With DFT (PBEsol), we obtain for Ru3P2 in P-3m1 (remark: without LO-TO splitting) a top zone-centre optical mode of 417 cm^-1. Calculations on Ba2CN2Br2 in C2/m (-0.5% biaxial strain in the (001) plane) with DFT (PBEsol) yield a theoretical energy band gap of 3.91 eV. With OFR2, we obtain for ZrCu2Ga2 in I4/mmm, #139 an E_f of -0.34 eV atom⁻¹. Calculations on ordered CdTe0.5S0.5 in P-4m2, #115 with PET-OMAD-S (machine-learned potential) yield a volume per atom of 29.2 Å3/atom. Calculations on ScAu2Al in Fm-3m, #225 with r2SCAN meta-GGA yield a mean density of states in a window of roughly ±0.2 eV centred on EF of 0.428 states/eV per atom, an average Fermi velocity of 7.392 10⁵ m/s, a direction-averaged Drude plasma frequency of 6.284 eV and a ρ0λ averaged over transport directions of 10.29 10⁻¹⁶ Ω m². Calculations on EuTi2Ir2 in I4/mmm, #139 with DFT (PBEsol) yield a magnetic moment of 1.43 μB/atom. Calculations on Ge4S7Te in Pm with vdW-DF3-opt1 yield a mean density of states in a window of roughly ±0.4 eV centred on EF of 0.227 states/eV per atom. Calculations on NbPt in P4/nmm, #129 with DFT (PBEsol) yield a single-crystal elastic constant C13 of 183.8 GPa, a single-crystal elastic constant C33 of 382.8 GPa, a single-crystal elastic constant C44 of 94.84 GPa, a direction-averaged Drude plasma frequency of 5.614 eV, an ab-plane unscreened plasma frequency of 6.006 eV and an intraband plasma energy for polarisation parallel to the c axis of 4.734 eV. With DFT-LDA, we obtain for Y3InZn2 in P4/mmm, #123 a mean density of states in a window of roughly ±0.4 eV centred on EF of 0.802 states/eV per atom. With HSE06 hybrid DFT, we obtain for Hf3Nb5Ru4 in I4/mmm, #139 a theoretical energy band gap of 0.00 eV. With WC, we obtain for Ba2CuO2F2 in I4/mmm, #139 (+1.8% shear deformation between [110] and [001]) a mean density of states in a window of roughly ±0.2 eV centred on EF of 0.109 states/eV per atom, an E_strain of 0.414 meV atom⁻¹ and a τ_shear of 0.467 GPa. With DFT (PBEsol), we obtain for MgWRh2 in P4/mmm, #123 a volume per atom of 14.6 Å3/atom. With MACE-MPA-0+D3(BJ) (machine-learned potential), we obtain for HfSnO4 in I41/amd a volume per atom of 13.2 Å3/atom. With vdW-DF-cx, we obtain for LaAg5 in F-43m a mean density of states in a window of roughly ±0.2 eV centred on EF of 0.514 states/eV per atom. Calculations on IrPSe in Pmn2_1, #31 with HSEsol yield a theoretical Eg (direct) of 2.168 eV. Calculations on Ag6TeO6 in R-3, #148 with DFT (PBEsol) yield a single-crystal elastic constant C44 of 23.94 GPa, a Poisson's ratio (Hill) of 0.386, a longitudinal acoustic velocity (polycrystalline average) of 3.395 km/s, a speed of sound (shear waves, polycrystal) of 1.461 km/s and a θD^el of 203.5 K. Calculations on In2GaAlAs3P in Cm, #8 with WC (remark: doubtful: it includes the strain energy of another functional's geometry) yield an E_f of -0.29 eV atom⁻¹. With LDA+SOC, we obtain for MgAgZn2 in P4/mmm, #123 (with the lattice vectors of MgPdZn2) a mean density of states in a window of roughly ±0.2 eV centred on EF of 0.275 states/eV per atom and an average Fermi velocity of 11.53 10⁵ m/s. With DFT (PBEsol), we obtain for YGaO3 in R-3c, #167 a hole effective mass mh* harmonically averaged over directions of 1.277 m_0. With AM05, we obtain for Ga2InN2Sb in Cm, #8 a mean density of states in a window of roughly ±0.2 eV centred on EF of 0.250 states/eV per atom. With DFT (PBEsol), we obtain for Pt2CuAu in I4/mmm, #139 a lowest zone-center optical phonon frequency (negative if imaginary) of 96.10 cm^-1, a phonon contribution to the basal-plane electrical resistivity at 300 K of 10.81 μΩ-cm, a phonon-limited electrical resistivity ρc at 300 K of 9.626 μΩ-cm, a λep of 0.326 and a mean free path of electrons at 300 K of 9.861 nm. Calculations on A15 V3Sn (ε_[110] = -1%, uniaxial) with DFT (PBEsol) (remark: without LO-TO splitting) yield a top zone-centre optical mode of 268 cm^-1. Calculations on K3Cu3P2 in R-3m, #166 with DFT (PBEsol) yield a volume per atom of 22.4 Å3/atom. Experiment gives K3Cu3P2 (R-3m) a volume of 23.53 Å³/atom (diffraction). With r2SCAN meta-GGA, we obtain for Y2CoCuC in P4/mmm a phonon contribution to the basal-plane electrical resistivity at 300 K of 22.12 μΩ-cm, a phonon-limited electrical resistivity ρc at 300 K of 11.11 μΩ-cm, a λep of 0.251 and a mean free path of electrons at 300 K of 10.83 nm. Calculations on Rb2K2SrCa3Sb4 in Fmm2, #42 with DFT (PBEsol) (remark: doubtful) yield a CBM effective mass of 0.23 m_0. With rVV10, we obtain for ordered MgBr0.5I1.5 in Pm, #6 (ε_[010] = +1.5%, uniaxial) a lowest zone-center optical phonon frequency (negative if imaginary) of 59.62 cm^-1. Calculations on CuAgBr2Cl2 in C2, #5 with rVV10+SOC (remark: not the ground state) yield a magnetic moment of 0.06 μB/atom. With r²SCAN-L, we obtain for PdAg in Pmmn (remark: doubtful) an average Fermi velocity of 3.900 10⁵ m/s. Calculations on TaNbAu3 in Cmcm, #63 with HSE12s yield a volume per atom of 17.3 Å3/atom. With HSE06+BSE, we obtain for Cs2SrF4 in I4/mmm, #139 (1 GPa) a binding energy of the first direct exciton of 1.345 eV, a spectral position of the lowest-energy bright exciton of 6.392 eV and a real part of the complex refractive index at 589 nm with excitonic effects of 1.582. With MACE-MPA-0 (machine-learned potential), we obtain for SrMgZnGa2 in I-4m2 a volume per atom of 22.8 Å3/atom. Calculations on tetragonal SrHfO3 in I4/mcm, #140 (biaxially strained by +3% in the (001) plane, cell otherwise fixed) with DFT (PBEsol) yield an E_strain of 25.15 meV atom⁻¹ and an average in-plane stress (tensile positive) of 9.339 GPa.